Calculated properties

MnCoNi6 (No. 123); MACE-MPA-0 (machine-learned potential); bulk modulus: 194 GPa
Pb3SnTe4 (No. 123); PBE; bulk modulus: 39 GPa
MnFeNi2 (Pmmm); MACE-MPA-0 (machine-learned potential); bulk modulus: 153 GPa
HfPt (Pm-3m), on the lattice of HfRu; PBE; bulk modulus: 256 GPa
strontium hafnium sulfide (SrHfS3) (No. 156); PBEsol; bulk modulus: 70 GPa
AlB2-type zirconium diboride (No. 191); r2SCAN; bulk modulus: 243 GPa; vs experiment: bulk modulus 218 GPa
MgS (Fm-3m), on the lattice of MgSe; r2SCAN; bulk modulus: 41 GPa; vs experiment: unstrained MgS (Fm-3m): bulk modulus 78.9 GPa
scandium arsenide (ScAs) (No. 225), on the lattice of ScP; PBEsol; bulk modulus: 131 GPa
IrNi3Si4 (No. 146); PET-OMat-S (machine-learned potential); bulk modulus: 197 GPa
In2B3As2Sb3 (No. 8); PET-OMat-S (machine-learned potential); bulk modulus: 52 GPa
ordered Sn0.25Si0.75C (No. 215); LDA; bulk modulus: 205 GPa
ordered HgS0.5Te0.5 (No. 156); PBEsol; bulk modulus: 48 GPa
cubic titanium carbide; PBE; bulk modulus: 252 GPa; vs experiment: bulk modulus 242 GPa (NaCl structure, from elastic constants)
barium orthostannate (Ba2SnO4) (No. 139); CHGNet 0.3.0 (machine-learned potential); bulk modulus: 91 GPa
GaAlO3 (No. 221); LDA; bulk modulus: 189 GPa
ordered MgS0.5Te0.5 (No. 156); PET-OMAD-S (machine-learned potential); bulk modulus: 42 GPa
TiTa2IrCo8 (Cm); PET-OMat-S (machine-learned potential); bulk modulus: 210 GPa
alpha-zirconium nitride iodide; MACE-MPA-0+D3(BJ) (machine-learned potential); bulk modulus: 62 GPa
bismuth antimonide (BiSb) (No. 11); MACE-MPA-0 (machine-learned potential); bulk modulus: 31 GPa
bcc vanadium; MACE-MPA-0 (machine-learned potential); bulk modulus: 185 GPa; vs experiment: bulk modulus 162 GPa
WCrO6 (No. 225); CHGNet 0.3.0 (machine-learned potential); bulk modulus: 180 GPa
hexagonal diamond tin (No. 194); PBEsol; bulk modulus: 42 GPa; vs experiment: Sn (I41/amd): bulk modulus 58.2 GPa (cast)
AlW2 (No. 69); PBEsol; bulk modulus: 233 GPa
bcc tantalum; PBE; bulk modulus: 195 GPa; vs experiment: bulk modulus 194 GPa (bcc, isothermal, Birch-Murnaghan fit, static compression)
YGaN2 (No. 156); MACE-MPA-0 (machine-learned potential); bulk modulus: 96 GPa
WMnZnAl9 (No. 187); SevenNet-0 (machine-learned potential); bulk modulus: 94 GPa
Mn3Cu3Sn2 (No. 99); PET-OMat-S (machine-learned potential); bulk modulus: 100 GPa
BeTeO4 (I-4); r2SCAN; bulk modulus: 24 GPa
ordered AlTe0.5Se0.5 (No. 160); LDA; bulk modulus: 29 GPa
cesium tin fluoride (CsSnF3) (No. 221); r2SCAN; bulk modulus: 48 GPa
ScSb3Se4Te2 (No. 160); LDA; bulk modulus: 42 GPa
Cu2Ga2HfSnO8 (No. 44); SevenNet-l3i5 (machine-learned potential); bulk modulus: 153 GPa